Formula, Space group, Theory, Volume [Å3/atom], experiment
SrCO, "I4mm, no. 107", r2SCAN, 16.2, -
Tm2Te5O13, "P-1, no. 2", r2SCAN+rVV10, 14.7, volume = 15.09 Å³/atom (diffraction)